DFT results

HSE12 predicts that Na2MnSnS4 in No. 82 has a calculated E_gap of 3.17 eV. As measured, NaSn0.5Mn0.5S2 (alloy, trigonal, R-3m) has a band gap of 0.7 eV.
r²SCAN+D3(BJ) predicts that BeO in No. 136 has a static dielectric constant κ of 6.7. In the lab, BeO (P63mc) shows a static permittivity of 7.
DFT (PBEsol) predicts that La4Lu2O9 in P-3m1 has a θD from elastic constants of 281.4 K.
DFT (PBEsol) gives Cs2KCuF6 double perovskite ((111) in-plane biaxial strain of -2.4%, no out-of-plane cell relaxation) a net spin moment of 0.20 μB per atom.
DD-RSH-CAM predicts that ScAsSe3 in No. 11 has a calculated E_gap of 1.27 eV.
rVV10 predicts that ordered GeS0.25Se1.75 in No. 156 (in the unit cell of Sn4SSe7) has a mean nearest-neighbor separation of 2.702 angstrom and an average distance from the Ge site to its 6 nearest neighbors of 2.708 angstrom.
r2SCAN meta-GGA gives LiTl2AlF6 in No. 225 (remark: doubtful) a directionally averaged hole effective mass (harmonic mean) of 1.087 m0.
PET-OMat-S (machine-learned potential) predicts that ordered W0.5Mo0.5Ru in No. 47 has a G_VRH of 112.8 GPa, a Young's modulus E in the Hill approximation of 297.8 GPa, a Poisson's ratio from the Hill-averaged bulk and shear moduli of 0.320, an isotropic aggregate VP of 5.638 km s⁻¹, an aggregate shear-wave velocity VS of 2.900 km s⁻¹ and a θD from elastic constants of 392.8 K.
DFT (PBEsol) gives TlSbF6 in No. 12 (remark: without LO-TO splitting) a top zone-centre optical mode of 598 cm^-1.
AM05 predicts that NaAgGa2O4 in No. 166 (periodic 1/1 multilayer) has a me* of 0.28 m0.
HSE06 hybrid DFT gives Ti2RhPtGe2 in No. 187 a lowest zone-center optical phonon frequency (negative if imaginary) of 70.44 cm^-1.
DFT-LDA gives SnHgSe2 in No. 160 a B0 of 22 GPa.
r2SCAN meta-GGA predicts that YScZn2 in No. 225 has a V/N of 20.6 Å^3/atom.
HSE06 hybrid DFT gives CoNi2In3 in No. 123 a V/N of 15.5 Å^3/atom.
DFT (PBEsol) gives Cd2Be4S3Se3 in P3m1 an elastic stiffness c13 of 43.07 GPa, an elastic stiffness c33 of 166.7 GPa, an elastic stiffness c44 of 29.18 GPa, a Poisson's ratio from the Hill-averaged bulk and shear moduli of 0.291, an isotropic aggregate VP of 5.190 km s⁻¹ and an aggregate shear-wave velocity VS of 2.816 km s⁻¹.
HSE12s predicts that Ga4AlN4Sb in R3m has a calculated E_gap of 0.00 eV.
BEEF-vdW gives Ag2La2ON3 in No. 6 a V/N of 15.8 Å^3/atom.
optB88-vdW predicts that W3Pt6Co2Cu in Cmmm has a net spin moment of 0.36 μB per atom.
SOGGA predicts that wurtzite CdO in No. 186 (uniaxial ε_[1-100] = +2%, ε⊥ = 0) (remark: without LO-TO splitting) has a top zone-centre optical mode of 416 cm^-1. When unstrained CdO (rocksalt, Fm-3m) is measured, the highest zone-centre phonon is 262 cm⁻¹ (infrared measurements).
vdW-DF gives cubic antiperovskite Mg3NAs (at 10 GPa) a V/N of 14.4 Å^3/atom.
SCAN0 gives tetragonal LaVO4 in No. 141 (uniaxial ε_[001] = +3%, ε⊥ = 0) a calculated direct band gap of 5.511 eV.
SCAN gives Ta4Nb3 in R-3m a calculated E_gap of 0.00 eV.
optB88-vdW predicts that ordered Mg0.4Cd0.2Hg0.2Zn0.2Te in No. 8 has a directionally averaged hole effective mass (harmonic mean) of 0.221 m0.
DFT (PBEsol) predicts that Mg2ScAu in No. 216 has a ρ(300 K) of 27.9 micro-ohm cm.